Co [Fd-3m] was studied in DFT (PBEsol), where its volume equals 11 Å³ per atom. In the lab, Co (Fm-3m) shows a volume of 11.13 Å³/atom (diffraction).
ordered W0.25Mo0.75SSe [Pm, monoclinic] (under biaxial strain of -3% in the (001) plane) was studied in GFN1-xTB (tight binding) (remark: doubtful: it relaxed to a cell whose proportions differ from the given one's by over 8%), where its volume equals 18 Å³ per atom.
Sc3BiO6 [R3] was studied in MACE-MPA-0 (machine-learned potential), where its volume equals 13 Å³ per atom.
Within MACE-MPA-0+D3(BJ) (machine-learned potential), AlCl3 (aluminum chloride) [C2/m, monoclinic] (under biaxial strain of -0.75% in the (001) plane) is found to have a volume of 23 Å³ per atom. Experimentally, unstrained AlCl3 (C2/m) has a volume of 22.09 Å³/atom (diffraction).
Within MACE-MPA-0 (machine-learned potential), InGa4AlP6 [R3] (-1% biaxial strain in the (0001) plane) is found to have a volume of 22 Å³ per atom.
GaAl2P3 (gallium aluminum phosphide) [P3m1, trigonal] was studied in DFT (PBEsol), where its volume equals 20 Å³ per atom.
Within CHGNet 0.3.0+D3(BJ) (machine-learned potential), ordered ZrGe0.5Si0.5O4 [P3, trigonal] (uniaxial strain ε = -1.5% along [11-20]) is found to have a volume of 24 Å³ per atom.
Within DFT (PBEsol), TiNbSi4 (titanium niobium silicide) [Amm2, orthorhombic] (uniaxial strain ε = +3% along [001]) is found to have a volume of 15 Å³ per atom.